Computed values

At the SCAN level, CoNiAl2 (space group P4/mmm) shows a density of states within about 0.2 eV of the Fermi level of 0.524 states/eV per atom and a mean Fermi velocity of 3.747 10⁵ m/s.
In experiments on Si (Fd-3m), the vacancy formation energy is 3.6 eV (EPR). At the vdW-DF-cx level, a neutral Si vacancy in hexagonal diamond Si (space group P63/mmc) (48-atom cell, from the pure elements) (remark: doubtful: it includes the strain energy of another functional's geometry) shows a formation energy of 3.00 eV.
At the PBE+D3(BJ) level, the (010) facet of Ba3Zn2As4 (space group No. 12) (9.0 Å thick film) (remark: doubtful: it includes the strain energy of another functional's geometry) shows a surface energy of 0.83 J/m².
At the LDA level, the (110) facet of B2 cobalt monoaluminide (6.0 Å thick film) shows a density of states within about 0.2 eV of the Fermi level of 0.828 states/eV per atom.
According to r2SCAN+D3(BJ), a Br_Se center in SnWS3Se (space group No. 156) (1 in every 4 substituted) has a substitution energy of 1.05 eV.
According to LDA, a (0001)-oriented slab of Pb3Sn (around 11 angstroms thick, outermost lead swapped out for germanium) has a work function of 4.65 eV.
At the optB88-vdW level, AgInTe2 (space group R-3m) shows a density of states within about 0.4 eV of the Fermi level of 0.477 states/eV per atom.
According to r2SCAN+D3(BJ), ordered HfSnS1.5Te0.5Se2 (space group No. 6) has a density of 6.081 g/cm³, a mean distance to the nearest neighbour of 2.608 Å, a lattice constant a of 6.658 Å, a lattice constant b of 3.716 Å, a lattice constant c of 12.52 Å and a β of the conventional cell of 90.10 °.
At the LDA level, a N_C center in SiC (carborundum) (space group No. 12) (1 in every 14 substituted) shows a calculated gap between filled and empty levels of 0.000 eV.
At the PBE level, Pt4Al3Ge (space group No. 146) shows a calculated band gap of 0.00 eV.
According to r²SCAN, the (010) facet of ordered ZnS0.4Se0.4Te0.2 (space group No. 44) (6.0 Å thick film) (remark: doubtful: it includes the strain energy of another functional's geometry) has a surface energy of 0.45 J/m².
At the CHGNet 0.3.0 (machine-learned potential) level, the (11-20) facet of RbLaO2 (space group No. 166) (7.5 Å thick film) shows a surface energy of 0.51 J/m².
According to optB88-vdW, the (10-10) facet of Pd6GeSi2 (space group No. 189) (5.7 Å thick film) (remark: doubtful: it includes the strain energy of another functional's geometry) has a surface energy of 1.64 J/m².
At the PBEsol level, Na4ScNbN4 (space group No. 10) shows a density of states within about 0.4 eV of the Fermi level of 0.342 states/eV per atom.
According to PBE, the (001) surface of La2SO6 (space group C2/c) (4.0 Å film) has an electron affinity of 1.27 eV.
According to LDA, Br substituting for S in orthorhombic PdS2 (space group Pbca) (1 in 16) has a density of states within about 0.4 eV of the Fermi level of 0.287 states/eV per atom.
At the PBE+D3(BJ) level, Pt3SSe2Te3 (space group P3m1) shows a lattice constant a of 3.897 Å, a lattice constant c of 14.67 Å, a density of 9.965 g/cm³, a mean distance to the nearest neighbour of 2.587 Å and a mean spacing of the layers of 14.67 Å.
As measured, bulk In2S3 (β, I41/amd) has a smallest direct gap of 2.03 eV (300 K, optical). At the PBEsol level, the (0001) facet of corundum-type diindium trisulfide (5.9 Å thick film) shows a calculated smallest direct gap of 1.336 eV.
At the PBE level, the (110) surface of tetragonal SiS2 (space group I-42d) (11.4 Å film) shows a calculated band gap of 2.43 eV.
At the r²SCAN level, PtCuAl2 (space group No. 99) shows a density of states within about 0.4 eV of the Fermi level of 0.295 states/eV per atom.
Experimentally, PbTe (Fm-3m) has a shear modulus of 22.6 GPa, a Young's modulus of 54.1 GPa (300 K, from measured sound speeds, ultrasonic pulse-echo), a C11 of 107.95 GPa (single crystal, 303.2 K), a C12 of 7 GPa (single crystal, 300 K), a C44 of 13.22 GPa (altaite, 298 K) and a Poisson's ratio of 0.256 (isotropic average of measured elastic constants). According to PET-OMat-S (machine-learned potential), rocksalt lead monotelluride has a shear modulus (Hill average) of 17.68 GPa, a Young's modulus (Hill average) of 45.80 GPa, an elastic constant C11 of 90.25 GPa, an elastic constant C12 of 10.86 GPa, an elastic constant C44 of 9.57 GPa and a Poisson's ratio (Hill average) of 0.295.
According to PBE, the (11-20) facet of ordered Cd0.5Hg0.5S0.5Se0.5 (space group No. 160) (8.6 Å thick film) has an ionization energy of 5.68 eV.
At the PET-MAD-S 1.6 (machine-learned potential) level, a neutral Vac_N center (site 1 of 4) in Hf8N5 (space group No. 115) (N-rich limit, 26-atom supercell) shows a formation energy of 3.99 eV.
According to PBEsol, a neutral Vac_Ta center in Ta2O5 (ditantalum pentoxide) (space group No. 65) (28-atom simulation cell) (remark: doubtful: the moment doesn't fit the electron count, so bands are partly filled on this k-mesh) has a net spin moment of the cell of 2.008 μB and a largest spin moment on one atom of 0.829 μB.